Simulation summary

GaSb3As4 [P-3m1] was studied in HSE12s, where its volume equals 23.2 Å³/atom.

CoCN2 [P63/mmc] (-2% biaxial strain in the (0001) plane) was studied in DFT-HSE06, where its volume equals 8.6 Å³/atom.

Within optPBE-vdW, InGa3Te2S2 [P3m1] (+3.38% shear strain between [1-100] and [11-20]) (remark: without LO-TO splitting) is found to have a highest zone-center phonon frequency of 280 cm-1.

Within DFT-HSE06, Ag2CdI4 [I-42m] (+2.4% biaxial strain in the (100) plane) is found to have a calculated smallest direct gap of 2.900 eV, an energy relative to the unstrained cell of 1.835 meV/atom and a mean in-plane stress, positive in tension of 0.299 GPa.

MgCdZn2S4 [R3m] was studied in DFT-PBEsol, where its calculated smallest direct gap equals 1.602 eV.

Within HSE12s+SOC, Sc2HfCu [P4/mmm] (-0.5% uniaxial strain along [001]) is found to have a calculated band gap of 0.00 eV.

Cu2InAlSe4 [I-4] (+0.75% biaxial strain in the (001) plane) was studied in rSCAN, where its calculated smallest direct gap equals 0.651 eV.

Within DFT-PBEsol, TaNbSi2P2 [P4mm] is found to have a formation energy of -0.75 eV/atom.

Within MS-B86bl, ordered K2S0.5Se0.5 [P4/mmm] is found to have a calculated band gap of 2.71 eV.

Within PET-OMAD-S (machine-learned potential), stannite Cu2CdSnS4 [I-42m] (+2.4% uniaxial strain along [001]) is found to have an energy relative to the unstrained cell of 1.488 meV/atom and a uniaxial stress, positive in tension of 0.976 GPa.

BiSb3S4Te2 [Cm] (+1% uniaxial strain along [010]) was studied in HSE06+D3(BJ), where its calculated band gap equals 0.94 eV.

Within r²SCAN+D3(BJ)-ATM, Cs2SI4Br2 [I4/mmm] (remark: doubtful: it includes the strain energy of another functional's geometry) is found to have a formation energy of -1.05 eV/atom.

Within rigid-ion Morse (force field), n = 2 Ruddlesden–Popper Sr3Ti2O7 (+1.6% biaxial strain in the (001) plane, other dimensions held) is found to have an energy relative to the unstrained cell of 5.988 meV/atom and a mean in-plane stress, positive in tension of 4.348 GPa.

Within WC, MnAlF5 [Immm] (remark: without LO-TO splitting) is found to have a highest zone-center phonon frequency of 689 cm-1.

WSi [P4/nmm] was studied in DFT (LDA) (remark: without LO-TO splitting), where its highest zone-center phonon frequency equals 385 cm-1.

Within DFT (LDA), MgScTiCSn [Pmmm] is found to have a density of states within about 0.4 eV of the Fermi level of 0.589 states/eV per atom.

Within WC, Ca2AgSi [Fm-3m] is found to have a calculated band gap of 0.00 eV.

Within DFT-r2SCAN, InN [F-43m] (at 2.5 GPa) is found to have a volume of 15.4 Å³/atom. Experiment gives InN (P63mc) at ambient pressure a volume of 15.39 Å³/atom (diffraction).

ordered Au4Sn0.5Si0.5 [P-42m] was studied in DFT-HSE06, where its density of states within about 0.4 eV of the Fermi level equals 0.119 states/eV per atom and its highest zone-centre vibration of the computed cell equals 321.2 cm⁻¹.

Within LMBJ, B2CSe [I-42d] (on the lattice of B2CS) is found to have a calculated smallest direct gap of 1.593 eV.

Within DFT-HSE06, Ta8Cu [I4/mmm] is found to have a density of states within about 0.2 eV of the Fermi level of 0.669 states/eV per atom.

LaNi4Si [Cmmm] was studied in DFT-PBEsol, where its volume equals 13.9 Å³/atom.

Al2W5 [R-3m] was studied in DFT-r2SCAN, where its volume equals 15.6 Å³/atom.

Within DFT-r2SCAN, LiSr2NTe [P4/mmm] is found to have a formation energy of -1.19 eV/atom.

ZrTe2 [C2/m] was studied in PET-OMAD-S (machine-learned potential) (remark: without LO-TO splitting), where its highest zone-center phonon frequency equals 224 cm-1.

Cu2HgZrSe2Te2 [Fmm2] was studied in DFT-r2SCAN, where its lattice constant a equals 8.451 Å, its lattice constant b equals 8.598 Å, its lattice constant c equals 12.01 Å, its density equals 6.331 g/cm³, its mean distance to the nearest neighbour equals 2.528 Å and its shortest distance from Se to its first shell of neighbours equals 2.431 Å.

Within DFT-r2SCAN, MgGe4O9 [C2] (remark: doubtful) is found to have a hole mass (harmonic mean over directions) of 5.549 m_e.

Within PET-OMAD-S+D3(BJ) (machine-learned potential), tetragonal scheelite BiVO4 (-1.5% biaxial strain in the (110) plane) is found to have an energy relative to the unstrained cell of 3.505 meV/atom and a mean in-plane stress, positive in tension of -3.051 GPa.

Within PBEsol+DMFT, CrN [P-6m2] is found to have a largest lasting moment of a d shell in the paramagnet of 0.268 μB, a largest instantaneous moment of a d shell of 1.900 μB and a mass enhancement of the quasiparticles of 1.312.

CuGaW2O6 [R3] (+1.6% biaxial strain in the (0001) plane, other dimensions held) was studied in DFT-r2SCAN, where its lowest optical phonon at the zone centre (negative if imaginary) equals -264.1 cm⁻¹.

In2BSb3 [P3m1] was studied in PET-MAD-S 1.6+D3(BJ) (machine-learned potential), where its volume equals 28.5 Å³/atom.

Within DFT-r2SCAN, Hf4CN3 [Amm2] is found to have a formation energy of -1.21 eV/atom.